InGa$_5$Al$_2$As$_8$ (No. 8) was studied in PET-MAD-S 1.6 (machine-learned potential), where its energy of formation equals -0.46 eV per atom.
Within SevenNet-l3i5 (machine-learned potential), TaReS$_3$Se (No. 156) (remark: doubtful: it includes the strain energy of another functional's geometry) is found to have an energy of formation of -0.59 eV per atom.
NbAg (P4/mmm) was studied in r2SCAN, where its density of states within about 0.2 eV of the Fermi level equals 0.895 states/eV per atom, its mean Fermi velocity equals 5.594 10⁵ m/s and its energy relative to the Pmma structure equals -4.16 meV/atom.
MnFeCo$_2$ (No. 119) (in the MnFePt$_2$ lattice) was studied in WC, where its density of states within about 0.2 eV of the Fermi level equals 1.555 states/eV per atom, its mean Fermi velocity equals 1.612 10⁵ m/s, its spin polarisation near the Fermi level equals -24.44 % and its largest spin moment on one atom equals 3.188 μB.
Within r²SCAN+rVV10, AlB2N3 (Fmm2) is found to have a calculated band gap of 3.38 eV.
Within LDA, SiGe (No. 187) is found to have an elastic constant C33 of 203.1 GPa, an elastic constant C44 of 47.93 GPa, a Poisson's ratio (Hill average) of 0.211, a Vickers hardness (empirical estimate) of 9.250 GPa, a longitudinal speed of sound in a polycrystal of 6.419 km/s and a transverse speed of sound in a polycrystal of 3.884 km/s.
LuTaO4 (P-4m2) was studied in PBEsol (remark: doubtful), where its mean electron mass equals 0.64 electron masses.
Within PBEsol, beta-Mg3As2 (P-3m1) is found to have a lowest optical phonon at the zone centre (negative if imaginary) of 108.4 cm⁻¹.
Within r2SCAN, GeInGaSe4 (I-4m2) (remark: doubtful: it includes the strain energy of another functional's geometry) is found to have an energy of formation of -0.33 eV per atom.
HfMoS$_4$ (No. 8) was studied in LDA, where its density of states within about 0.2 eV of the Fermi level equals 0.510 states/eV per atom.
Pt$_2$LiIn (No. 123) was studied in PBEsol, where its lowest optical phonon at the zone centre (negative if imaginary) equals 97.83 cm⁻¹.
CuNbO$_3$ (No. 167) was studied in SevenNet-0+D3(BJ) (machine-learned potential), where its volume equals 11.2 Å³ per atom. Experiment gives CuNbO3 (C2/m) a volume of 13.54 Å³/atom (diffraction).